Calculations on the (001) face of TiTaMo<sub>2</sub> (space group #63) (d<sub>slab</sub> = 9.0 Å) with r2SCAN+SOC yield a density of states within about 0.2 eV of the Fermi energy of 0.968 states/eV per atom.
Calculations on Mg<sub>2</sub>GeO<sub>4</sub> (space group #164) with SevenNet-0+D3(BJ) (machine-learned potential) yield a bulk modulus K of 115 GPa. Experimentally, Mg2GeO4 (Pnma) has a bulk modulus of 124.6 GPa (powder, synchrotron XRD in a diamond-anvil cell).
Calculations on a scandium dopant on a calcium site in CaB<sub>2</sub>S<sub>4</sub> (space group #66) (substituted fraction x = 1/6) with DFT (LDA) yield a total spin magnetic moment of the cell of 0.901 μB and a largest on-site spin moment of 0.470 μB.
Calculations on the (110) face of CaLa<sub>2</sub>Zn (space group #99) (d<sub>slab</sub> = 12.9 Å) with hybrid DFT (HSE06) yield a density of states within about 0.2 eV of the Fermi energy of 0.881 states/eV per atom.